Computed values

Calculations on GeTe$_4$Zn$_2$ (No. 82) with r2SCAN+rVV10 yield a shear modulus of 23 GPa and an E of 57 GPa.

Calculations on NdO$_9$Ta$_3$ (No. 11) with HSE (remark: 4f levels left out) yield a calculated direct gap E$_g$^dir of 5.00 eV.

With the study of a defect in DD-RSH-CAM (with r2SCAN's lattice and size correction), we obtain for Nb$_{\mathrm{Mo}}$ in Cu$_2$MoO$_4$ (No. 70) an E$_A$ − E$_{VBM}$ of the defect (DD-RSH-CAM) of 2.35 eV and a deepest defect level from the nearest band edge (DD-RSH-CAM) of 1.57 eV.

With r²SCAN, we obtain for orthorhombic RhSi a shear modulus of 105 GPa and an E of 270 GPa.

Calculations on AlCu$_2$GaTe$_4$ (No. 82) with HSE06 with spin-orbit coupling yield a calculated bandgap of 1.36 eV. Experiment gives AlCu2GaTe4 (alloy, I-42d) a band gap of 1.42 eV (nanostructure).

Calculations on SnGeSi2 (I-42d) with HSE yield a calculated bandgap of 1.05 eV.

With r²SCAN, we obtain for La3GaTe2 (Fddd) a net magnetic moment μ of 0.00 μB/atom.

With HSE, we obtain for BO$_4$V (No. 82) a calculated direct gap E$_g$^dir of 4.55 eV.

With r2SCANh, we obtain for Ag$_2$S$_3$Si (No. 14) a net magnetic moment μ of 0.00 μB/atom.

With r2SCAN+rVV10, we obtain for MnNa$_2$O$_3$ (No. 12) a degree of elongation of the equilibrium particle shape of 1.08, an ECS flatness of 1.01, a relative area of the most exposed facet family in the Wulff construction of 64 %, a ⟨γ⟩_Wulff of 0.895 J/m^2, a formation energy at a particle size of 5 nm of -1.958 eV atom⁻¹ and a Wulff shape sphericity Ψ of 0.82.

With r²SCAN, we obtain for Fe2P-type Pd$_2$Si an enthalpy of formation of -0.68 eV atom⁻¹. Experiment gives it a formation enthalpy of -240 kJ/mol (298 K).

Calculations on Ti3Ga2O (P4132) with r²SCAN yield a calculated bandgap of 0.00 eV.

Calculations on NaTa3O8 (Ibam) (carriers: electrons) with HSE yield a HSE06 minimum same-k energy spacing from the lowest conduction band to the next near the conduction band minimum (up to 5 eV) of 0.84 eV.

With r²SCAN, we obtain for O$_8$SnZr$_3$ (No. 1) an enthalpy of formation of -3.24 eV atom⁻¹.

With r²SCAN, we obtain for LaLiPd$_2$ (No. 59) a net magnetic moment μ of 0.00 μB/atom.

Calculations on Ni3RhGe2 (Pmc21) with r²SCAN yield a V/N of 12.3 A^3/atom.

Calculations on AgVP2Se6 (P1) with r2SCAN+rVV10 (remark: with a line 95% as strong at 419 cm⁻¹) yield a ν of the most intense IR absorption of 440 cm-1.

With r²SCAN, we obtain for AlB2-type HfB2 (P6/mmm) an enthalpy of formation of -1.07 eV atom⁻¹. In the lab, it shows a formation enthalpy of -336.6 kJ/mol (hexagonal, 298 K).

Calculations on the (311) face of NO$_2$Zr$_5$ (No. 15) with r²SCAN yield a r²SCAN adsorption energy E$_{ads}$ of molecularly adsorbed H$_2$ of -0.48 eV.

With HSE, we obtain for Cl$_2$F$_2$HgRb$_2$ (No. 139) a calculated direct gap E$_g$^dir of 4.65 eV.

Calculations on Ge$_2$Sc$_5$ (No. 15) with r2SCAN+rVV10 yield an enthalpy of formation of -0.65 eV atom⁻¹.

With r²SCAN, we obtain for In$_3$Pd$_2$Y$_3$ (No. 63) an enthalpy of formation of -0.76 eV atom⁻¹.

Calculations on Bi$_2$CaMg$_2$ (No. 164) with HSE yield a calculated direct gap E$_g$^dir of 1.06 eV, a calculated E$_g$^SOC of 0.45 eV, a volumetric mass density of 5.59 g/cm^3 and an energy relative to competing phases of -88 meV/atom. As measured, it has a density of 5.8 g/cm³ (Al2CaSi2 type, direct density measurement).

Calculations on the (011) surface of ErFeRu (Imma) with r2SCAN+rVV10 yield a γ$_{surf}$ of 2.32 J/m^2.

Calculations on Hg$_{\mathrm{Al}}$ in AgAlCd$_2$Te$_4$ (No. 121) with the study of a defect (r2SCAN+rVV10, against HSE06's band edges) yield a defect formation enthalpy at mid-gap E$_F$ under the growth conditions most favourable to the defect of 0.21 eV.

Calculations on CuLiO$_2$ (No. 12) with r²SCAN yield a V/N of 9.3 A^3/atom.

Calculations on CFLaN$_2$ (No. 63) with r2SCAN+rVV10 yield a volumetric mass density of 5.01 g/cm^3, an energy relative to competing phases of -30 meV/atom and an E$_{coh}$ per atom of 6.43 eV atom⁻¹.

With r2SCAN+U, we obtain for CaMnO$_4$Sn (No. 74) a net magnetic moment μ of 0.00 μB/atom.

Calculations on stannite CdCu$_2$SiTe$_4$ (No. 121) with r2SCAN+rVV10 yield a volumetric mass density of 5.86 g/cm^3, an energy relative to competing phases of 8 meV/atom and an E$_{coh}$ per atom of 3.26 eV atom⁻¹. In the lab, CdCu2SiTe4 (I-42m) shows a density of 5.86 g/cm³ (stannite, 300 K, X-ray).

With r²SCAN, we obtain for gamma-BLiO$_2$ an enthalpy of formation of -2.56 eV atom⁻¹. When BLiO2 (P21/c) is measured, the formation enthalpy is -1032.2 kJ/mol (298.15 K).

Calculations on B$_2$MgO$_4$ (No. 60) with HSE yield an enthalpy of formation of -2.59 eV atom⁻¹.

With r²SCAN, we obtain for Pt$_7$Si$_4$Y$_3$ (No. 12) a shear modulus of 72 GPa and an E of 188 GPa.